compound & space group & case & method & remark & mean atomic volume [Å3/atom] & measured \\
\hline
Fe$_{5}$Ge & #12 & - & DFT (r2SCAN) & doubtful & 12.0 & - \\
Ca$_{2}$MnO$_{3}$ & #71 & - & hybrid DFT (HSE06) & - & 12.7 & - \\
PbBrI & #166 & at 3 GPa & HSE06+D3 & - & 34.6 & - \\
HfGe$_{2}$ & #70 & - & rev-vdW-DF2 & - & 18.2 & HfGe2 (Cmcm): volume = 18.03 Å³/atom (diffraction) \\
Ta$_{4}$Ni$_{7}$Ir & #12 & - & MACE-MPA-0 (machine-learned potential) & - & 13.4 & - \\
HgP2 & Pna21 & +0.75% uniaxial strain along [001] & r2SCAN+D4+SOC & - & 22.6 & - \\
Ga$_{2}$PAs & #12 & - & DFT (r2SCAN) & - & 21.7 & - \\
Al$_{2}$NP & #115 & -1.6% uniaxial strain along [100] & DFT (LDA) & - & 14.4 & - \\
Te & #69 & - & vdW-DF & - & 35.7 & Te (P3121): volume = 33.94 Å³/atom (diffraction) \\
černýite (Cu$_{2}$CdSnS$_{4}$) & - & - & DFT-PBEsol & - & 20.7 & - \\
SrH$_{2}$SeS & #156 & - & HSE06+D3(BJ) & - & 21.9 & - \\
CaAl$_{2}$C$_{2}$ & #164 & - & DFT (LDA) & - & 12.5 & - \\